Computed values

crystal	symmetry	case	theory	remark	result	observed
Ag5Sb	R32	-	GGA-PBEsol	-	volume 17.9 Å³/atom	-
VScAs2Br2	Pm	+1.5% uniaxial strain along [010]	PBE+D3(BJ)	-	lattice constant a 6.078 Å; lattice constant b 3.604 Å; lattice constant c 6.292 Å; density 4.887 g/cm³; mean distance to the nearest neighbour 2.508 Å; shortest distance from Sc to its first shell of neighbours 2.671 Å	-
Ti3NaSe6	P-3m1	-	GFN1-xTB (tight binding)	doubtful: it relaxed to a cell whose proportions differ from the given one's by over 8%; without LO-TO splitting	highest zone-center phonon frequency 284 cm-1	-
rock-salt LiBr	Fm-3m	-	GGA-PBEsol	-	calculated smallest direct gap 4.748 eV	optical gap = 7.2 eV (lowest absorption peak)
FeTi2SeS2	C2	-	GGA-PBEsol	-	volume 14.8 Å³/atom	-
Ga2SeS	-	two-dimensional (2D) nanosheet, +2% uniaxial strain along a shortest lattice vector	HSE06 hybrid DFT	-	calculated band gap 2.77 eV	-
rocksalt germanium(II) telluride	-	at 4 GPa	MACE-MPA-0 (machine-learned potential)	-	volume 25.3 Å³/atom	GeTe (Fm-3m) at ambient pressure: volume = 27.16 Å³/atom (diffraction)
Bi2Se3 (dibismuth triselenide)	Pnma	-2% biaxial strain in the (100) plane	GFN1-xTB (tight binding)	-	energy relative to the unstrained cell 7.355 meV/atom; mean in-plane stress, positive in tension -2.392 GPa	-
FeCrO3	R3c	+1% biaxial strain in the (0001) plane	LDA+U	-	largest spin moment on one atom 4.109 μB	-
NiCo2Pt	P3m1	-2.4% uniaxial strain along [1-100]	GGA-PBEsol	-	net magnetic moment 1.09 μB/atom	-
CrBaSb2	I4/mmm	-	SevenNet-l3i5 (machine-learned potential)	doubtful: it relaxed to a cell whose proportions differ from the given one's by over 8%	volume 30.8 Å³/atom	-
GaIn2N3	Pm	-	GGA-PBEsol	-	volume 14.0 Å³/atom	-
GaScO3	P1	on the lattice of GaAlO3	LAK	-	calculated band gap 3.56 eV	-
ZnMg2O3	P63mc	-	r2SCAN meta-GGA	-	density 3.800 g/cm³; mean distance to the nearest neighbour 1.971 Å; lattice constant a 3.268 Å; lattice constant c 15.31 Å	-
AlGa3P2As2	Cm	+1.5% uniaxial strain along [001], other dimensions held	GGA-PBE	-	calculated band gap 0.88 eV	-
cubic strontium titanium trioxide	Pm-3m	at 20 GPa	DFT-LDA	doubtful	hole mass (harmonic mean over directions) 1.036 m_e	-